orthorhombic HfTi$_{3}$O$_{8}$ [Cmmm], +1.5% biaxial strain in the (010) plane
functional: PBEsol
atomic volume: 11 A^3/atom

TiNb4Ru5 [P4/mmm]
functional: PBEsol
atomic volume: 15 A^3/atom

orthorhombic iron monoboride (FeB) [Pnma], -1.2% uniaxial strain along [010]
functional: WC
N(E) within ~0.2 eV of E$_{F}$: 0.762 states/eV per atom
spin polarization near the Fermi level: -76.40 %
largest on-site spin moment: 1.185 Bohr magnetons
measured: unstrained FeB (Pnma): ordered moment = 1.1 μB (for Fe, 4 K, magnetisation)

monoclinic Pb$_{3}$Se$_{2}$Te [C2/c]
functional: MACE-MPA-0 (machine-learned potential)
E − E(C2/m ordering): 3.250 meV/atom

GaAlN2 [P3m1], +1% biaxial strain in the (10-10) plane
functional: LDA
computed electronic band gap: 2.7 eV

MnP-type nickel monosilicide, at 2 GPa
functional: PBEsol
N(E) within ~0.2 eV of E$_{F}$: 0.236 states/eV per atom

orthorhombic Pd$_{3}$Zn$_{3}$Al$_{2}$ [Pmm2], at 6 GPa
functional: PBE
a-axis length: 4.203 Å
lattice parameter b: 5.575 Å
c: 4.825 Å
volumetric mass density: 8.363 g cm⁻³
average nearest-neighbor distance ⟨d$_{NN}$⟩: 2.640 Å
shortest Pd–neighbor distance in the first coordination shell: 2.637 Å

Sn2GeSiO8 [Pmmm], -1.6% uniaxial strain along [100]
functional: MACE-MPA-0 (machine-learned potential)
strain energy per atom: 2.663 meV/atom
tension-positive uniaxial stress: -4.972 GPa

epsilon-zirconium(II) hydride [I4/mmm], at 12 GPa
functional: r2SCAN
N(E) within ~0.2 eV of E$_{F}$: 0.162 states/eV per atom

SnSSe, two-dimensional structure, +2.4% uniaxial strain along a shortest lattice vector, other dimensions held
functional: optB88-vdW
remark: doubtful
VBM depth below vacuum: 7.0 eV

monoclinic LaAsO$_{3}$ [P2$_{1}$/m]
functional: PBE
E$_{f}$: -2.5 eV/atom

A-type Pr2O3 [P-3m1], -3% uniaxial strain along [1-100]
functional: PBE
net magnetic moment μ: 0.8 μB per atom

PbSi4C5 [I-4]
functional: LDA
atomic volume: 11 A^3/atom

tetragonal Ni$_{5}$Pd$_{3}$ [I4/mmm], -0.5% biaxial strain in the (001) plane
functional: MEAM (force field)
atomic volume: 13 A^3/atom

orthorhombic TaTi$_{3}$Si$_{2}$Ge$_{2}$ [Pmmm]
functional: MACE-MPA-0 (machine-learned potential)
G$_{H}$: 49.42 GPa
Young's modulus (Voigt–Reuss–Hill average): 132.7 GPa
Poisson's ratio ν$_{H}$ in the Hill approximation: 0.342
longitudinal wave velocity of the polycrystalline aggregate: 5.454 km s⁻¹
transverse acoustic velocity v$_{T}$ in polycrystalline form: 2.672 km s⁻¹
θ$_{D}$ from elastic constants: 356.2 K

tetragonal lanthanum aluminium oxide (LaAlO$_{3}$) [I4/mcm], +3% uniaxial strain along [001], other dimensions held
functional: PBE
remark: without LO-TO splitting
highest-frequency Γ mode without LO–TO splitting: 697 1/cm

metallic silver (Ag), +1.2% uniaxial strain along [110]
functional: EAM (force field)
atomic volume: 17 A^3/atom
measured: unstrained Ag (Fm-3m): volume = 17.06 Å³/atom (diffraction)

orthorhombic In$_{2}$Ga$_{2}$AlN$_{5}$ [C222$_{1}$], -1% uniaxial strain along [010]
functional: PBE
atomic volume: 13 A^3/atom

rhombohedral NaYbS$_{2}$ [R$\bar{3}$m], -1% uniaxial strain along [0001]
functional: LAK
atomic volume: 22 A^3/atom
measured: unstrained NaYbS2 (R-3m): volume = 22.07 Å³/atom (diffraction)

tetragonal lanthanum orthoniobate (LaNbO$_{4}$) [P$\bar{4}$m2]
functional: r2SCAN
directionally averaged hole effective mass (harmonic mean): 5.965 m₀

Sc3InAlN5 [R3m]
functional: PET-OMat-S (machine-learned potential)
softest optical mode frequency at q = 0 (negative if unstable): 94.87 1/cm

monoclinic Ag$_{3}$Cu$_{3}$Sn$_{2}$ [Pm], +1% biaxial strain in the (001) plane
functional: PBE
maximum first-shell Cu–neighbour separation r$_{max}$: 3.221 Å
out-of-plane strain normal to (001): -1.658 %

tetragonal Ba$_{3}$SnTi$_{2}$O$_{9}$ [P4/mmm], at 4 GPa
functional: revTPSS
computed electronic band gap: 1.9 eV

rocksalt tin antimonide
functional: PBEsol
bulk modulus B$_{0}$: 59 GPa